ordered BaSrHf0.5Ti0.5S4 [No. 38] was studied in vdW-DF-cx (remark: doubtful: it includes the strain energy of another functional's geometry), where its energy of mixing from BaSrTiS4 and BaSrHfS4 in the I4mm structure equals 0.849 meV/atom.
the titanium platinum silicide Ti3PtSi4 [No. 6] was studied in r2SCAN meta-GGA, where its density of states within about 0.4 eV of the Fermi level equals 0.559 states/eV per atom.
Co-site Cu (site 5 of 6) in Co-Pd-Ni compound Co6PdNi [No. 156] (with 16.7% copper) was studied in PBEsol+DMFT, where its largest lasting moment of a d shell in the paramagnet equals 1.276 μB and its largest instantaneous moment of a d shell equals 1.775 μB.
The neutral As vacancy in cesium sodium arsenide CsNa2As [No. 59] (32-atom simulation cell) was studied in MS0, where its net spin moment of the cell equals 1 μB and its largest spin moment on one atom equals 0.019 μB.
Ni-site Cu in Ru-Ni-Al compound Ru4NiAl5 [No. 123] (1/4 substitution) was studied in PET-OMat-S (machine-learned potential), where its substitution energy equals 0.58 eV.
Within GGA-PBEsol, the neutral Ti vacancy (site 6 of 7) in Ge3 Si5 Ti7 W1 [No. 6] (32 atoms per supercell, pure elements as reference) is found to have a formation energy of 2.31 eV.
A (11-20)-oriented surface of gold indium antimonide AuIn4Sb [No. 166] (4.6 Å slab) was studied in HSE12s, where its calculated band gap equals 0.00 eV.
Within GGA-PBEsol, the Ca-Pd compound Ca3Pd [No. 62] is found to have a volume of 30.0 Å³ per atom.
Within DFT-LDA, a neutral Ti antisite on the Ca site in calcium titanium iridium germanide CaTiIr2Ge [No. 119] (25-atom simulation cell) is found to have a density of states within about 0.4 eV of the Fermi level of 0.707 states/eV per atom.
the iridium boride Ir3B2 [No. 43] was studied in r2SCAN meta-GGA, where its lattice constant a equals 10.11 Å, its lattice constant b equals 12.09 Å and its lattice constant c equals 3.888 Å.
O-site S in gold oxide AuO [No. 88] (1/16 substitution) was studied in r²SCAN+D3(BJ)-ATM (remark: doubtful: it includes the strain energy of another functional's geometry), where its substitution energy equals 0.13 eV.
Within GGA-PBEsol, the neutral Ag vacancy in strontium silver rhodium fluoride SrAg2RhF8 [No. 10] (36-atom simulation cell) (remark: doubtful: the cell isn't fully relaxed) is found to have a density of states within about 0.4 eV of the Fermi level of 0.557 states/eV per atom, a spin polarisation near the Fermi level of -27.15 %, a net spin moment of the cell of 3.566 μB and a largest spin moment on one atom of 0.430 μB.
A neutral Y interstitial in Mg-Y compound Mg2Y3 [No. 123] (40-atom simulation cell) was studied in r2SCAN meta-GGA, where its largest shift of a host atom equals 0.464 Å.
A neutral Mg vacancy (14-fold site) in Mg3Pd4Sb [R-3m] (32-atom cell) was studied in r²SCAN+D3(BJ)-ATM, where its density of states within about 0.4 eV of the Fermi level equals 0.327 states/eV per atom.
monoclinic lanthanum tantalate [No. 14] was studied in GGA-PBEsol, where its lattice constant a equals 7.630 Å, its lattice constant b equals 5.536 Å, its lattice constant c equals 7.796 Å, its density equals 7.888 g/cm³, its mean distance to the nearest neighbour equals 2.031 Å and its β of the conventional cell equals 101.1 °. As measured, LaTaO4 (P21/c) has a = 7.63, b = 5.579, c = 7.822 Å (monoclinic P21/c, ceramic, 303 K, powder diffraction, on the paper's own axes).
Sn substituting for In (site 2 of 2) in In3AlP2As2 [Amm2] (1 in 12) was studied in TPSS, where its calculated widest gap near the Fermi level equals 0.497 eV and its calculated gap between filled and empty levels equals 0.000 eV.
Within r2SCAN meta-GGA, Al-site Sn in Y-Pd-Al compound YPd5Al2 [No. 69] (1/8 substitution) is found to have a lattice constant c of 14.87 Å, a mean distance from the doped site to its 12 nearest neighbours of 2.772 Å and a change in volume per atom of 1.667 %.
Within r2SCAN meta-GGA, the (100) surface of KLiZnTe2 [I-4m2] (4.3 Å film) is found to have an electron affinity of 2.40 eV.
The (101) surface of Co2ZnAl3 [P4/mmm] (5.5 Å film) was studied in GGA-PBEsol, where its magnetic moment equals 0.12 μB per atom.
Within r2SCAN meta-GGA, ordered Sr2Al2.5Ga0.5 [No. 38] is found to have a formation energy of -0.31 eV per atom.
Within GGA-PBEsol, a (100) slab of Ti-In compound Ti2In5 (~10 Å thick, outermost In replaced by Zn) is found to have a calculated band gap of 0.00 eV.
Within HSE06 hybrid DFT, In1 N3 Si1 Zn1 [No. 9] is found to have a calculated band gap of 2.89 eV.
Al-site Hf in chalcopyrite copper aluminum disulfide [No. 122] (1/10 substitution) was studied in r2SCAN meta-GGA, where its net spin moment of the cell equals 1 μB and its largest spin moment on one atom equals 0.454 μB.
The (010) surface of AgSn2As3 [Cc] (12.8 Å film) was studied in HSE06 hybrid DFT, where its calculated smallest direct gap equals 0.392 eV.
A (100)-oriented surface of zirconium platinum silicide Zr2PtSi2 [No. 71] (3.8 Å slab) was studied in HSE06 hybrid DFT, where its work function equals 3.82 eV.
Within HSE06 hybrid DFT, C1 N2 Zr8 [No. 12] is found to have a density of states within about 0.4 eV of the Fermi level of 0.427 states/eV per atom.
A (11-20)-oriented surface of Al1 Sb1 Te1 Zn1 [No. 160] (8.7 Å slab) was studied in HSE06 hybrid DFT, where its mean distance to the nearest neighbour equals 2.627 Å, its distance between the film's outermost nuclei equals 7.192 Å and its shortest distance between two atoms equals 2.609 Å.
Within HSE06 hybrid DFT, a 2D sheet of scandium indium tin fluoride ScInSnF6 [No. 143] (1-layer-thick film) (remark: doubtful) is found to have an ionization energy of 8.19 eV.
Cs2PdH6 [Fm-3m] was studied in LAK, where its formation energy equals -0.29 eV per atom.
ordered Ta0.625Nb0.375Co [No. 8] was studied in vdW-DF2 (remark: doubtful: it includes the strain energy of another functional's geometry), where its formation energy equals -0.18 eV per atom.
Within HSE06 hybrid DFT, the neutral P vacancy (site 1 of 6) in indium gallium phosphide In2GaP3 [No. 8] (36 atoms per supercell, pure elements as reference) (remark: doubtful: it includes the strain energy of another functional's geometry) is found to have a formation energy of 3.39 eV.
The (10-10) surface of YScIr [P-62m] (18.3 Å film) was studied in GGA-PBEsol, where its work function equals 2.99 eV.